DFT results

Crystal	Symmetry	Case	Theory	Remark	Result	lab value
SnZnO₃	R32, No. 155	-	GGA-PBE	-	cell length a 5.346 Å; cell length c 14.42 Å; ρ 6.478 g/cc; average nearest-neighbor distance 2.056 Å; d_min(Zn–first shell) 2.050 Å; maximum first-shell Zn–neighbour separation r_max 2.050 Å	-
Eu2IrGa3	P63/mmc	-	PBE+U	-	cell length a 5.740 Å; cell length c 8.791 Å	a = 5.678, c = 8.691 Å (293 K, diffraction)
Ti₂SnPb₃O₉	Cm, No. 8	-1% [010] uniaxial strain	LDA	doubtful: the cell may not be fully relaxed	cell length a 9.831 Å; cell length c 6.857 Å; ρ 8.782 g/cc; average nearest-neighbor distance 2.012 Å; d_min(O–first shell) 1.809 Å; maximum first-shell O–neighbour separation r_max 2.106 Å	-
Li2TaNbO6	Fm-3m	-	r²SCAN	-	cell length a 7.865 Å; ρ 5.238 g/cc; average nearest-neighbor distance 2.128 Å; d_min(Li–first shell) 2.781 Å; maximum first-shell Li–neighbour separation r_max 2.781 Å	-
TaW3	P2/m	-	GGA-PBE	-	cell length a 2.786 Å; lattice constant b 4.540 Å; cell length c 5.324 Å; ρ 18.35 g/cc; average nearest-neighbor distance 2.774 Å; β (conventional cell) 100.2 deg	-
CaF₂	Fm-3m, No. 225	-	GGA-PBE	-	cell length a 5.514 Å; ρ 3.093 g/cc; average nearest-neighbor distance 2.388 Å; d_min(Ca–first shell) 2.388 Å; maximum first-shell Ca–neighbour separation r_max 2.388 Å	a = 5.45 Å, density = 3.18 g/cm³ (CaF2 type)
rhombohedral FeBiO₃	R3c, No. 161	at a pressure of 10 GPa	GGA-PBE	-	cell length a 5.523 Å; cell length c 13.33 Å; ρ 8.848 g/cc; average nearest-neighbor distance 2.013 Å; d_min(O–first shell) 1.931 Å; maximum first-shell O–neighbour separation r_max 2.396 Å	FeBiO3 (R3c) at ambient pressure: density = 8.37 g/cm³; FeBiO3 (rhombohedrally distorted perovskite, R3c) at ambient pressure: a = 5.571, c = 13.858 Å (single crystal, hexagonal setting, single-crystal diffraction)
Mn₂Sr₂Ba₂O₇	P2₁/c, No. 14	-	PBE+U	-	cell length a 7.059 Å; lattice constant b 5.697 Å; cell length c 11.16 Å; β (conventional cell) 113.7 deg	-
NiPdCo	P3m1, No. 156	biaxially strained by +3% in the (11-20) plane	GGA-PBEsol	-	cell length a 2.636 Å; cell length c 6.383 Å; ρ 9.931 g/cc; average nearest-neighbor distance 2.477 Å; d_min(Co–first shell) 2.446 Å; maximum first-shell Co–neighbour separation r_max 2.697 Å	-
NiSi	Pmmn, No. 59	-	GGA-PBEsol	-	cell length a 2.956 Å; lattice constant b 3.272 Å; cell length c 4.676 Å; ρ 6.372 g/cc; average nearest-neighbor distance 2.333 Å; min. NN distance for Ni 2.333 Å	a = 3.027 Å (powder XRD, on the paper's own axes); NiSi (B31 (MnP type), Pnma): density = 5.86 g/cm³
ScNi6O8	P-1	-	PBE+U	-	cell length a 6.520 Å; lattice constant b 6.554 Å; cell length c 6.578 Å	-
MnCoOS	Cm	-	GGA-PBE	-	cell length a 5.956 Å; lattice constant b 3.292 Å; cell length c 5.618 Å; ρ 4.912 g/cc; average nearest-neighbor distance 2.007 Å; β (conventional cell) 96.23 deg	-
W₃TaSi₈	Pmmm, No. 47	biaxially strained by +3% in the (001) plane	GGA-PBE	-	cell length a 3.337 Å; lattice constant b 6.684 Å; cell length c 7.871 Å; ρ 9.053 g/cc; average nearest-neighbor distance 2.611 Å; d_min(W–first shell) 2.627 Å	-
NaLiMo2O4	C2/m	-0.8% biaxial strain in the (100) plane	GGA-PBEsol	-	cell length a 11.16 Å; lattice constant b 2.788 Å; cell length c 5.030 Å; ρ 6.117 g/cc; average nearest-neighbor distance 2.085 Å; d_min(O–first shell) 2.038 Å	-
NiPtCoFe	Pmmm, No. 47	+1% [010] uniaxial strain	GGA-PBEsol	-	cell length a 3.569 Å; lattice constant b 3.643 Å; cell length c 3.674 Å; ρ 12.81 g/cc; average nearest-neighbor distance 2.550 Å; d_min(Co–first shell) 2.550 Å	-
CuCs₂AsBr₆	P4/mmm, No. 123	at a pressure of 6 GPa	GGA-PBEsol	-	cell length a 5.059 Å; cell length c 10.11 Å; ρ 5.673 g/cc; average nearest-neighbor distance 2.711 Å; d_min(As–first shell) 2.530 Å; maximum first-shell As–neighbour separation r_max 2.562 Å	-
cubic perovskite SrFeO3	Pm-3m	-	GGA-PBEsol	-	cell length a 3.795 Å; ρ 5.816 g/cc; average nearest-neighbor distance 2.055 Å	a = 3.85 Å (perovskite), density = 5.488 g/cm³ (perovskite, from unit-cell volume)
Ge₂Si	I-4m2, No. 119	-	GGA-PBE	-	cell length a 4.003 Å; cell length c 16.98 Å; ρ 4.231 g/cc; average nearest-neighbor distance 2.444 Å	-
Mn₃ZnO₇	R-3, No. 148	-	PBE+U	-	cell length a 7.696 Å; cell length c 14.53 Å	a = 7.55, c = 14.22 Å (X-ray diffraction)
AuC₆	P6/mmm, No. 191	at a pressure of 9 GPa	GGA-PBEsol	-	cell length a 4.238 Å; cell length c 4.695 Å; ρ 6.117 g/cc; average nearest-neighbor distance 1.593 Å; d_min(C–first shell) 1.402 Å; maximum first-shell C–neighbour separation r_max 1.418 Å	-
MgZnO2	P3m1	-	GGA-PBE	-	cell length a 3.295 Å; cell length c 15.65 Å; ρ 4.119 g/cc; average nearest-neighbor distance 1.995 Å; d_min(Zn–first shell) 1.998 Å; maximum first-shell Zn–neighbour separation r_max 2.019 Å	-
WRu₃O₈	R-3, No. 148	-	GGA-PBEsol	-	cell length a 6.833 Å; cell length c 8.529 Å; ρ 8.884 g/cc; average nearest-neighbor distance 1.969 Å; d_min(W–first shell) 1.963 Å; maximum first-shell W–neighbour separation r_max 1.963 Å	-
CdO	Fm-3m, No. 225	-	GGA-PBE	-	cell length a 4.783 Å; ρ 7.796 g/cc; average nearest-neighbor distance 2.391 Å; d_min(O–first shell) 2.391 Å; maximum first-shell O–neighbour separation r_max 2.391 Å	a = 4.7 Å, density = 8.15 g/cm³ (293 K, crystalline)
Ga2BP3	Imm2	+1.5% biaxial strain in the (001) plane	GGA-PBEsol	-	cell length a 3.642 Å; lattice constant b 11.01 Å; cell length c 5.140 Å; ρ 3.917 g/cc; average nearest-neighbor distance 2.115 Å; d_min(Ga–first shell) 2.324 Å	-
SnTiSr₂O₆	I4/m, No. 87	+1.5% [001] uniaxial strain	GGA-PBEsol	-	cell length a 5.560 Å; cell length c 8.150 Å; ρ 5.771 g/cc; average nearest-neighbor distance 2.096 Å; d_min(Ti–first shell) 1.947 Å; maximum first-shell Ti–neighbour separation r_max 1.989 Å	-
Pd₃Pt₄CoSi₈	Pm, No. 6	+2.4% [100] uniaxial strain	r²SCAN	-	cell length a 5.653 Å; lattice constant b 3.474 Å; cell length c 11.93 Å; ρ 9.807 g/cc; average nearest-neighbor distance 2.388 Å; d_min(Si–first shell) 2.306 Å	-
Zr₂Ag	Cmmm, No. 65	-	GGA-PBE	-	cell length a 4.343 Å; lattice constant b 13.28 Å; cell length c 4.370 Å; ρ 7.654 g/cc; average nearest-neighbor distance 3.031 Å; min. NN distance for Ag 2.985 Å	-
PbCo₄Fe₂Si	R-3m, No. 166	-	GGA-PBE	-	cell length a 4.040 Å; cell length c 21.58 Å; ρ 9.518 g/cc; average nearest-neighbor distance 2.382 Å; d_min(Si–first shell) 2.259 Å; maximum first-shell Si–neighbour separation r_max 2.443 Å	-
VMoSe₄	Cmmm, No. 65	-	GGA-PBE	-	cell length a 8.620 Å; lattice constant b 8.738 Å; cell length c 3.370 Å; ρ 6.054 g/cc; average nearest-neighbor distance 2.476 Å	-
Nb₂TiCN₂	Imm2, No. 44	-	GGA-PBEsol	-	cell length a 3.066 Å; lattice constant b 4.338 Å; cell length c 9.299 Å; ρ 7.351 g/cc; average nearest-neighbor distance 2.145 Å; d_min(Nb–first shell) 2.170 Å	-
ordered Sc₀.₅Al₀.₅N	P3m1, No. 156	-	GGA-PBE	-	cell length a 3.322 Å; cell length c 10.52 Å; ρ 3.301 g/cc; average nearest-neighbor distance 1.965 Å	-
wurtzite CdSe	P63mc	-	GGA-PBE	-	cell length a 4.388 Å; cell length c 7.163 Å; ρ 5.321 g/cc; average nearest-neighbor distance 2.685 Å	a = 6.05 Å, density = 5.66 g/cm³ (cadmoselite, wurtzite type, X-ray density)